When Ag3 Mg4 Ni1 (P4/mmm) is calculated with r²SCAN, the Ni 3d contribution to N(EF) in states per eV per Ni atom is 0.71 and the Ag 4d contribution to N(EF) in states per eV per Ag atom is 0.027. We ran r2SCAN+rVV10 on Tl2Y2Te3Se (P3m1) and found that its principal component of the electric field gradient at the selenium site is -0.112 ×10²¹ V/m² and its quadrupole asymmetry parameter for selenium is 0.00. When Ag3Au8Al2 (P2/m) is calculated with r²SCAN, the interband ε2 averaged over 800–2500 nm is 41. When Sc6Al2CO (Fm-3m) is calculated with r²SCAN, the mean Bader basin volume V_Bader of Sc is 12.2 Å^3, the mean Bader basin volume V_Bader of Al is 36.0 Å^3, the mean Bader basin volume V_Bader of C is 16.9 Å^3 and the mean Bader basin volume V_Bader of O is 12.4 Å^3. We ran r2SCAN+rVV10 on C28H20N6 (P-1) and found that its average net Bader charge per C atom is 0.22 e, its average net Bader charge per H atom is 0.07 e and its average net Bader charge per N atom is -1.26 e. When As4 Ni2 Pd2 Ti2 Zr1 (Pm) is calculated with r²SCAN, the number of 4d electrons per zirconium atom in filled states is 3.1, the centroid of the occupied Zr 4d PDOS (EF = 0) is -2.99 eV, the number of 3d electrons per titanium atom in filled states is 2.9, the centroid of the occupied Ti 3d PDOS (EF = 0) is -2.37 eV, the number of 3d electrons per nickel atom in filled states is 8.9 and the centroid of the occupied Ni 3d PDOS (EF = 0) is -2.43 eV. When Ca1 Si6 Sr2 (P6/mmm) is calculated with r²SCAN (remark: elastically unstable), the D_calc is 3.23 g cm⁻³. We ran r2SCAN+U+rVV10 on potassium nonachlorodimolybdate(III) (P63/m) and found that its mean atomic volume is 26.5 Å^3/atom. When it is measured, the volume is 25.91 Å³/atom (diffraction). We ran r2SCAN+U on Mg2Mn3O8 (Pmn21) and found that its VB effective density of states at 300 K is 9.7e+20 cm⁻³, its energy separation to the next valence band of the same spin is 0.00 eV and its absolute energy difference between the majority- and minority-spin VBMs is 0.21 eV. We ran r2SCAN+rVV10 shifted to the HSE06 gap on C5H8N12O5 (P-1) and found that its long-wavelength refractive index is 1.82, its high-frequency relative permittivity is 3.33, its refractive index at a wavelength of 589 nm is 1.88, its long-wavelength birefringence is 0.549, its 589 nm birefringence is 0.616 and its νd is 18. We ran HSE on Co1 O6 Ti1 Y2 (P21/c) and found that its calculated E_gap is 3.82 eV. We ran r²SCAN on Ga4 Ir1 Y1 (Cmcm) and found that its stiffness matrix element C11 is 174 GPa, its stiffness matrix element C12 is 61.3 GPa, its stiffness matrix element C13 is 91.6 GPa, its stiffness matrix element C22 is 200 GPa, its stiffness matrix element C23 is 64.6 GPa and its stiffness matrix element C33 is 134 GPa.